DFT results

Q: What does r2SCAN+D3(BJ) give for a sheet of Sn3GeS8 (P2/m) (1 layer)?
A: The conduction band minimum below the vacuum level is 5.40 eV.

Task: estimate the r2SCAN+D3(BJ) result for a freestanding sheet of thorium tritelluride (P2_1/m, #11) (1-layer).
Answer: conduction band minimum below the vacuum level 4.74 eV

Q: What does DFT-PBEsol give for Se_Cl in a sheet of aluminum chloride (biaxial strain ε∥ = +1%, Se doping level 16.7%) (remark: doubtful)?
A: The conduction band minimum below the vacuum level is 6.27 eV.

Task: estimate the DFT (LDA) result for the (001) face of barium tellurite (P2_1/m, #11) (film 6.8 angstroms in thickness).
Answer: conduction band minimum below the vacuum level 1.71 eV

Task: estimate the PBE+D3(BJ) result for a freestanding sheet of gamma-indium monoselenide (R3m, #160) (2-layer).
Answer: conduction band minimum below the vacuum level 4.59 eV
In the lab, InSe (layered, R3m) shows an electron affinity of 4.45 eV (few layers).

Task: estimate the DFT-PBE result for a sheet of 1T-HfS2 (P-3m1) (2 layers).
Answer: conduction band minimum below the vacuum level 5.16 eV

Q: What does DFT-PBEsol give for the (010) surface of In2AlSb2As (Imm2) (13.3 Å film)?
A: The conduction band minimum below the vacuum level is 4.11 eV.

Q: What does optB86b-vdW give for the (010) face of C2GeSi2Sn (Cm, #8) (film 6.9 angstroms in thickness)?
A: The conduction band minimum below the vacuum level is 4.65 eV.